First-principles data

Formula	Symmetry	experimental value	Functional	Average volume per atom [Å^3/atom]
Rb₂MnSnBr₆	#225	-	r2SCAN+U+rVV10	34.1
ZrHg	#123	volume = 20.65 Å³/atom (diffraction)	DFT-r2SCAN	21.4